Computed values

Compound; Space group; Case; Theory; Volume [Å³ per atom]; measured
trigonal In3Al3N4As2; P3m1; -; PBE+D3(BJ); 16; -
Fe2CoPt5Ni2; P4mm; +0.5% biaxial strain in the (100) plane; PET-OMat-S (machine-learned potential); 14; -
cubic InZnAs; F-43m; -; SevenNet-l3i5 (machine-learned potential); 25; -
SrSn2Si2; P-3m1; -; PET-OMAD-S (machine-learned potential); 26; -
orthorhombic PtNi3Si4; Pmc21; +3% equibiaxial strain in (001); PBE; 13; -
TiVO4; Pmn21; +1% biaxial strain in the (001) plane; MACE-MPA-0 (machine-learned potential); 11; -
trigonal TiNbAlC; P-3m1; -1.5% uniaxial deformation along [0001]; PET-OMat-S (machine-learned potential); 14; -
CdZn5S6; P3m1; +3% biaxial strain in the (0001) plane; Stillinger-Weber (force field); 21; -
orthorhombic LaThW2B8; Amm2; -0.75% equibiaxial strain in (001); r2SCAN+D3(BJ)-ATM+SOC; 11; -
Te-I; -; -; PBE+D3; 33; volume 33.94 Å³/atom (diffraction)
zinc-blende GaSb; F-43m; -; r2SCAN; 29; -
orthorhombic AsTaO2Se2; Cmmm; -; PBEsol; 17; -
tetragonal NaCuB2Te4; I422; at 4 GPa; PBEsol; 20; -
monoclinic GeSiO4; C2; +4.5% uniaxial deformation along [001]; r2SCAN; 16; -
cubic ThB6; Pm-3m; +1.6% equibiaxial strain in (001); PBEsol; 10; unstrained ThB6 (Pm-3m): volume 9.80 Å³/atom (diffraction)
GaAl2Sb3; P3m1; -; MACE-MPA-0+D3(BJ) (machine-learned potential); 29; -
trigonal SnGe5; P3m1; at 6 GPa; PBE; 24; -
orthorhombic SiGe; Pmma; -; LDA; 21; -
cubic BaCaZrTiO6; F-43m; -; rigid-ion Morse (force field); 13; -
tetragonal InGa2PBi2; I-4m2; -; PBEsol; 29; -
cubic Mg3MnNi2; Fd-3m; -; PBE; 16; -
tetragonal CoNiSn2; P4/mmm; -; PET-OMat-S (machine-learned potential); 16; -
orthorhombic GeSi7; Amm2; -0.5% equibiaxial strain in (100); LDA; 20; -
monoclinic ZrO2; -; -; LDA; 11; volume 11.88 Å³/atom (diffraction)
monoclinic CdSn2O3; C2/m; +1.2% uniaxial deformation along [010]; r2SCAN+D3(BJ)-ATM; 18; -
Hg2SSe; Pmc21; -; Stillinger-Weber (force field); 27; -
monoclinic GeSi3O8; C2/m; +1% equibiaxial strain in (001); PBEsol; 8; -
orthorhombic CdSnAs2; Aem2; -; PET-OMAD-S (machine-learned potential); 28; -
CsCl-type CoGa; -; -4.5% equibiaxial strain in (001); PET-MAD-S 1.6 (machine-learned potential); 11; unstrained CoGa (Pm-3m): volume 11.98 Å³/atom (diffraction)
alpha-SnO; P4/nmm; -; PBEsol+D3(BJ); 16; volume 18.13 Å³/atom (296 K, diffraction)
tetragonal CdZnC4N4S4; I-4; +2.4% equibiaxial strain in (001); PBEsol; 20; -
hexagonal NbC; P63/mmc; -; PET-OMAD-S (machine-learned potential); 11; NbC (Fm-3m): volume 11.16 Å³/atom (diffraction)